Task: estimate the GGA-PBEsol result for KLaMoO4 [P4/nmm, No. 129].
Answer: atomic volume 14.5 Å³ per atom

Experiment gives SrZrO3 (Pnma) a volume of 13.79 Å³/atom (diffraction).
Q: What does PET-MAD-S 1.6+D3(BJ) (machine-learned potential) give for cubic SrZrO3?
A: The atomic volume is 14.1 Å³ per atom.

Experiment gives LiMn2O4 (Fd-3m) a volume of 10.01 Å³/atom (diffraction).
Q: What does GGA-PBEsol give for LiMn2O4 [Fd-3m, No. 227]?
A: The atomic volume is 9.3 Å³ per atom.

Task: estimate the Tersoff (force field) result for Ge7Si [Pmm2, No. 25] (-3% biaxial strain in the (100) plane).
Answer: atomic volume 21.3 Å³ per atom

Task: estimate the RPBE result for ZrW2Mo [P2/m, No. 10].
Answer: atomic volume 17.5 Å³ per atom

Q: What does GGA-PBE give for SnGeBi2Sb2Te8 [P2, No. 3]?
A: The atomic volume is 35.0 Å³ per atom.

Task: estimate the PBEsol+U result for Na3CuI4 [R-3m, No. 166] (at 1.5 GPa).
Answer: atomic volume 28.0 Å³ per atom

As measured, AlCu (C2/m) has a volume of 14.03 Å³/atom (diffraction).
Q: What does EAM (force field) give for η2-AlCu (started as C2/m)?
A: The atomic volume is 13.4 Å³ per atom.

Q: What does r²SCAN give for Zn2SeTe [P3m1, No. 156]?
A: The atomic volume is 25.5 Å³ per atom.

Experiment gives K2Hg3Sn2S8 (Aea2) a volume of 27.20 Å³/atom (293 K, diffraction).
Q: What does PET-OMat-S (machine-learned potential) give for beta-K2Hg3Sn2S8?
A: The atomic volume is 29.9 Å³ per atom.

Q: What does GFN1-xTB (tight binding) give for GeSi7 [P-4m2, No. 115] (-2% biaxial strain in the (001) plane)?
A: The atomic volume is 21.8 Å³ per atom.

Q: What does SevenNet-l3i5 (machine-learned potential) give for NiAuSn8 [C222, No. 21] (-2% biaxial strain in the (001) plane)?
A: The atomic volume is 24.4 Å³ per atom.